{"formula": "Mg3Zn3S2Se4", "sg": "Cm", "xc": "HSEsol", "calculated smallest direct gap [eV]": 2.901}
{"formula": "MoReSe4", "sg": "P-6m2", "xc": "rev-vdW-DF2", "lattice constant a [Å]": 3.304, "lattice constant c [Å]": 12.86, "density [g/cm³]": 8.169, "mean distance to the nearest neighbour [Å]": 2.537}
{"formula": "MoO3-II", "sg": "P2_1/m", "case": "uniaxial strain ∥ [100]: -3%", "xc": "r2SCAN+rVV10", "volume [Å³/atom]": 12, "measured": "unstrained MoO3 (Pnma): volume = 12.68 Å³/atom (293 K, diffraction)"}
{"formula": "YNbSe4", "sg": "I41/a", "case": "at 6 GPa", "xc": "mBJ", "calculated band gap [eV]": 0.6}
{"formula": "NaLiHfF6", "sg": "P312", "xc": "WC", "volume [Å³/atom]": 13}
{"formula": "FeSn2", "sg": "I4/mcm", "case": "under biaxial strain of -2.4% in the (001) plane, other dimensions fixed", "xc": "GGA-PBEsol", "remark": "doubtful: differences from other cells or methods may come from unequal k-meshes, smearings or other settings", "magnetocrystalline anisotropy (positive for an easy axis) [meV/atom]": -0.228, "magnetocrystalline anisotropy per volume (positive for an easy axis) [MJ/m³]": -2.117, "orbital moment of the most magnetic element [μB]": 0.034}
{"formula": "Sc2Ti2O7", "sg": "Fd-3m", "xc": "HSE06", "calculated smallest direct gap [eV]": 4.074}
{"formula": "Nb2ZrTaW4Si4", "sg": "Amm2", "xc": "r²SCAN", "volume [Å³/atom]": 16}
{"formula": "NpIr2Ge2", "sg": "I4/mmm", "xc": "GGA-PBEsol", "magnetic moment [μB/atom]": 0.8}
{"formula": "CdHg4Se2Te3", "sg": "C2/m", "case": "at 1.5 gigapascals", "xc": "LDA", "density of states within about 0.2 eV of the Fermi level [states/eV per atom]": 0.486}
{"formula": "Ru3Co", "sg": "Immm", "xc": "GGA-PBEsol", "remark": "doubtful: it relaxed to a cell whose proportions differ from the given one's by over 8%", "density of states within about 0.2 eV of the Fermi level [states/eV per atom]": 1.383, "mean Fermi velocity [10⁵ m/s]": 2.816, "spin polarisation near the Fermi level [%]": -22.57, "largest spin moment on one atom [μB]": 0.943}
{"formula": "TmMg3", "sg": "Pm-3m", "xc": "rMS-RPBEl", "remark": "doubtful: the run may have ended in a false, metastable or unconverged electronic or spin state", "formation energy [eV/atom]": 0.1}
{"formula": "CO2", "sg": "P4_2/mnm", "xc": "LDA", "remark": "without LO-TO splitting", "highest zone-center phonon [cm-1]": 2440, "measured": "CO2 (alpha-CO2 (cubic), Pa-3): highest zone-centre phonon = 2344 cm⁻¹ (film, 65 K, infrared transmission spectroscopy)"}
{"formula": "tetragonal SrZrO3", "sg": "I4/mcm", "case": "at 3 GPa", "xc": "r²SCAN", "calculated smallest direct gap [eV]": 4.341}
{"formula": "HfCuZn", "sg": "P-62m", "xc": "SevenNet-0 (machine-learned potential)", "formation energy [eV/atom]": -0.2}
{"formula": "Ag4Cd2Sn2SOTe6", "sg": "Cm", "xc": "GGA-PBEsol", "volume [Å³/atom]": 29}